{"formula": "Mo2 Re1 S8 W1", "sg": "Pmm2", "xc": "GGA-PBE", "density of states within about 0.4 eV of the Fermi level [states/eV per atom]": 0.234}
{"formula": "Hf1 Se4 Zr1", "sg": "P21/m", "case": "sheet, 1-layer-thick film", "xc": "HSE06@PBE", "calculated band gap [eV]": 1.26}
{"formula": "MgZn3F8", "sg": "Immm", "xc": "GGA-PBEsol", "remark": "doubtful", "hole mass (harmonic mean over directions) [m_e]": 1.949}
{"formula": "Bi1 Lu2 P1", "sg": "R-3m", "xc": "MACE-MPA-0 (machine-learned potential)", "remark": "without LO-TO splitting", "highest zone-center phonon frequency [cm⁻¹]": 260}
{"formula": "alpha-CdSO4", "sg": "Pmn21", "xc": "GGA-PBE", "volume [Å³ per atom]": 13.0, "observed": "volume 12.12 Å³/atom (diffraction)"}
{"formula": "CdZn2S3", "sg": "I-4m2", "case": "(100) surface, 5.9 Å film", "xc": "RPBE", "remark": "doubtful: it includes the strain energy of another functional's geometry", "surface energy [J/m²]": 0.40}
{"formula": "(010)-oriented N3 Sc2 Y1 surface", "sg": "Immm", "case": "4.6-Å-thick slab", "xc": "GGA-PBEsol", "electron affinity [eV]": 2.72}
{"formula": "(110)-oriented Ge1 Te4 Zr1 surface", "sg": "Cmc21", "case": "7.7-Å-thick slab", "xc": "GGA-PBE", "ionization potential [eV]": 4.74}
{"formula": "Hf1 Ta1 Te4", "sg": "P2/m", "case": "sheet, 1-layer-thick film", "xc": "r2SCAN+rVV10", "remark": "doubtful: it includes the strain energy of another functional's geometry", "formation energy [eV per atom]": -0.56}
{"formula": "(100)-oriented Ge1 O4 Zr1 surface", "sg": "I-4m2", "case": "7.7-Å-thick slab", "xc": "GGA-PBEsol", "remark": "doubtful: it includes the strain energy of another functional's geometry", "surface energy [J/m²]": 0.91}
{"formula": "S4 Sn1 Zr1", "sg": "P2/m", "case": "sheet, 2 layers thick", "xc": "HSE", "ionization potential [eV]": 7.18}
{"formula": "O4 Si1 Sn1", "sg": "Immm", "xc": "GGA-PBE", "formation energy [eV per atom]": -1.96}
{"formula": "3R-GaSe", "case": "neutral selenium monovacancy (site 1 of 2), 28-atom simulation cell, Ga-rich chemical potentials", "xc": "PBE+D3", "remark": "doubtful: it includes the strain energy of another functional's geometry", "formation energy [eV]": 1.54}
{"formula": "O2 S6 Ti3 Zr1", "sg": "Amm2", "xc": "r2SCAN+rVV10", "remark": "doubtful: it includes the strain energy of another functional's geometry", "formation energy [eV per atom]": -1.90}
{"formula": "Cd1 Hf4 Pt1", "case": "(100) film, film thickness ca. 12 Å, Miller indices {001} in the underlying tetragonal lattice, Ta substitution at the outermost Hf positions", "xc": "r²SCAN", "calculated band gap [eV]": 0.00}
{"formula": "(110)-oriented B2 RuAl surface", "sg": "Pm-3m", "case": "6.3-Å-thick slab", "xc": "GGA-PBE", "density of states within about 0.2 eV of the Fermi level [states/eV per atom]": 0.929}
{"formula": "(11-20)-oriented Al1 Cu1 surface", "sg": "P-6m2", "case": "6.9-Å-thick slab", "xc": "r²SCAN", "surface energy [J/m²]": 1.22}
{"formula": "B2 CoAl", "sg": "Pm-3m", "case": "(110) surface, 10.1 Å film", "xc": "GGA-PBE", "surface energy [J/m²]": 2.14}
{"formula": "diamond (C)", "xc": "PET-OMat-S (machine-learned potential)", "volume [Å³ per atom]": 5.7, "observed": "volume 5.67 Å³/atom (diffraction)"}
{"formula": "(100)-oriented B2 Fe1 Ni1 surface", "sg": "Pmn21", "case": "9.2-Å-thick slab", "xc": "RPBE", "remark": "doubtful: it includes the strain energy of another functional's geometry", "surface energy [J/m²]": 2.86}
{"formula": "(100)-oriented Co1 Cu1 Ni1 surface", "sg": "Imm2", "case": "3.7-Å-thick slab", "xc": "GGA-PBEsol", "work function [eV]": 4.51}
{"formula": "Ag1 Cd1", "sg": "Pm-3m", "xc": "PET-OMAD-S (machine-learned potential)", "volume [Å³ per atom]": 18.1, "observed": "volume 18.46 Å³/atom (diffraction)"}
{"formula": "MgZnSe2", "sg": "R3m", "xc": "PET-OMAD-S+D3(BJ) (machine-learned potential)", "elastic constant C44 [GPa]": 14.58}
{"formula": "C2 Hf1 Sn1", "sg": "Cm", "xc": "HSE", "calculated band gap [eV]": 2.64}
{"formula": "ScVTa2O8", "sg": "Imm2", "xc": "GGA-PBEsol", "largest spin moment on one atom [μB]": 1.680, "energy of mixing from VTaO4 and ScTaO4 in the I41md structure [meV/atom]": 23.88}
{"formula": "orthorhombic tridymite (SiO2)", "sg": "C2221", "case": "(110) surface plane, 4.4-Å-thick slab", "xc": "GGA-PBEsol", "electron affinity [eV]": 2.89, "observed": "SiO2 (amorphous): electron affinity 0.9 eV (298 K)"}
{"formula": "Heusler MnNi2Sb", "sg": "Fm-3m", "case": "(110) surface, 8.4 Å film", "xc": "r²SCAN", "net magnetic moment [μB per atom]": 1.13}
{"formula": "ReSTe", "sg": "F-43m", "xc": "GGA-PBEsol", "lattice constant a [Å]": 10.01, "density [g/cm³]": 9.159, "mean distance to the nearest neighbour [Å]": 2.482, "shortest distance between two atoms [Å]": 2.331, "observed": "a = 10.057 Å (diffraction)"}
{"formula": "HfZrGe2O8", "sg": "I-4", "xc": "GGA-PBE", "remark": "doubtful", "hole mass (harmonic mean over directions) [m_e]": 1.465}
{"formula": "(010)-oriented S3 Sc2 surface", "sg": "C2/m", "case": "5.5-Å-thick slab", "xc": "GGA-PBEsol", "mean distance to the nearest neighbour [Å]": 2.462, "distance between the film's outermost nuclei [Å]": 3.617, "shortest distance between two atoms [Å]": 2.425}
{"formula": "Bi1 Sc1 Te3", "sg": "Cm", "xc": "PBE+D3(BJ)", "shear modulus (Hill average) [GPa]": 23.18, "Young's modulus (Hill average) [GPa]": 57.51, "Poisson's ratio (Hill average)": 0.240}
{"formula": "spinel Hf3N4", "xc": "GLLB-SC", "mean electron effective mass [electron masses]": 0.36}